With DFT-r2SCAN, we obtain for Pd8Fe [I4/mmm] (no spin) a lattice constant a of 8.236 Å, a lattice constant c of 3.845 Å, a density of 11.55 g/cm³ and a mean distance to the nearest neighbour of 2.689 Å.
With DFT-r2SCAN, we obtain for Zn2Mg2HgSTe4 [P1] (on the lattice of HgZn2Cd2STe4) a mean distance to the nearest neighbour of 2.586 Å and a mean distance from the Mg site to its 4 nearest neighbours of 2.716 Å.
Calculations on Sn3ZrSe8 [P-3m1] with DFT (LDA) yield a lowest optical phonon at the zone centre (negative if imaginary) of 27.31 cm⁻¹.
With SCAN, we obtain for AlCuMg2Te4 [I-42m] (remark: doubtful: it includes the strain energy of another functional's geometry) a formation energy of -0.66 eV per atom.
With DFT-PBEsol, we obtain for VCa2O4 [I-42d] (spins ferromagnetic) a computed band gap of 0.00 eV.
Calculations on Pt4SnS7Se3 [P3m1] with DFT (LDA) (remark: doubtful: the gap is so narrow that the bands may be crossed or inverted) yield a computed smallest direct gap of 0.775 eV.
With DFT-r2SCAN, we obtain for Al4CdAs2P2S [Pm] (+1.5% biaxial strain in the (001) plane) a volume of 22.7 Å³ per atom.
Calculations on Al7P2AsSb4 [R3m] with DFT-r2SCAN yield a hole mass (harmonic mean over directions) of 0.295 m_e.
With MS-B86bl, we obtain for NaLu2NbO6 [R3] (R3 order with 75% unlike pairs) (remark: doubtful: it includes the strain energy of another functional's geometry) an energy relative to the R3 order with 100% unlike pairs of -11.62 meV/atom.
With rev-vdW-DF2, we obtain for HgBaP [P6_3/mmc] (remark: doubtful: it includes the strain energy of another functional's geometry) a formation energy of -0.58 eV per atom.
Calculations on Al4CdSb4Se [R3m] (-1.2% uniaxial strain along [11-20]) with DFT (LDA) yield an electron effective mass of 0.09 electron masses.
With DFT-HSE06, we obtain for RaHg2P2 [P-3m1] (remark: doubtful: it includes the strain energy of another functional's geometry) a formation energy of -0.38 eV per atom.
With SCAN, we obtain for NbTa2PO10 [Cm] (remark: doubtful: it includes the strain energy of another functional's geometry) a formation energy of -2.72 eV per atom.
Calculations on MnLaSi [P4/nmm] with DFT-PBEsol yield a formation energy of -0.52 eV per atom.
With DFT-PBEsol, we obtain for SrPtGa6 [P4/mmm] a formation energy of -0.52 eV per atom.
Calculations on Cu2CaTe2 [P-3m1] with SevenNet-0 (machine-learned potential) (remark: doubtful: the cell is unstable against strain in DFT) yield an elastic constant C11 of 72.85 GPa, an elastic constant C12 of 46.45 GPa, an elastic constant C13 of 45.45 GPa, an elastic constant C33 of 73.55 GPa and an elastic constant C44 of -49.14 GPa.
With PBEsol+D3(BJ), we obtain for C2H6Hg [P2_1/c] (at 0.5 GPa) a hole mass (harmonic mean over directions) of 1.592 m_e.
With DFT-PBEsol, we obtain for CsGeSbBr6 [P312] an elastic constant C33 of 11.82 GPa, an elastic constant C44 of 4.97 GPa, a Poisson's ratio (Hill average) of 0.359, a longitudinal speed of sound in a polycrystal of 2.130 km/s, a transverse speed of sound in a polycrystal of 0.999 km/s and an elastic Debye temperature of 97.89 K.
Calculations on Bi2Sn2Ca [R-3m] with BEEF-vdW (remark: doubtful: it includes the strain energy of another functional's geometry) yield a formation energy of -0.24 eV per atom.
With DFT-PBEsol, we obtain for V2MgO4 [R3m] (remark: not the ground state) a magnetic moment of 0.41 μB per atom.
Calculations on Pb2SeS [P4/mmm] with DFT-HSE06 yield a computed band gap of 0.69 eV. Experimentally, PbS0.5Se0.5 (alloy, Fm-3m) has a band gap of 0.33 eV (300 K).
With DFT-PBEsol, we obtain for TiSn4C5 [P3m1] a volume of 15.3 Å³ per atom.
With DD-RSH-CAM, we obtain for AuAgBa2Te2F2 [P-4m2] a computed band gap of 2.10 eV.
Calculations on BiCuBaS3 [P2_1/m] (+1.5% uniaxial strain along [010]) with DFT-r2SCAN yield an energy relative to the unstrained cell of 1.381 meV/atom and a uniaxial stress, positive in tension of 1.218 GPa.
Calculations on Ir2YGeP [I4mm] with DFT-r2SCAN yield a formation energy of -0.93 eV per atom.
Calculations on Sn6Ge7Si3 [Pm] with GAM (remark: doubtful: it includes the strain energy of another functional's geometry) yield a formation energy of 0.16 eV per atom.
With DFT-PBEsol, we obtain for ZrCu2Sb [P63/mmc] a formation energy of -0.21 eV per atom.
With WC, we obtain for InGaPAs [Pmm2] a formation energy of -0.25 eV per atom.
Calculations on MoPbF6 [P312] with DFT-PBEsol yield a largest spin moment on one atom of 1.677 μB and an energy relative to the R-3m structure of -20.75 meV/atom.
Calculations on RuHf4N4 [I4/m] with DFT-r2SCAN yield a formation energy of -1.53 eV per atom.
With DFT-PBEsol, we obtain for YS2 [C2/m] an electron effective mass of 0.40 electron masses.
With DFT-HSE06, we obtain for Tl2BeGeTe4 [I-42m] (I-42m order with 33% unlike pairs) (remark: doubtful: it includes the strain energy of another functional's geometry) a formation energy of -0.24 eV per atom.